DFT results

| Formula | Space group | Method | Volume per atom [Å3/atom] | experiment |
|---|---|---|---|---|
| Al2Mo5 | R-3m | DFT-PBEsol | 15.2 | - |
| KSrBi | P63/mmc | WC | 36.2 | - |
| SiP | Pnnm | vdW-DF2 | 22.3 | SiP (Cmc21): volume 20.64 Å³/atom (293 K, diffraction) |
| Zr6AlAs2 | P-62m | hybrid DFT (HSE06) | 20.2 | - |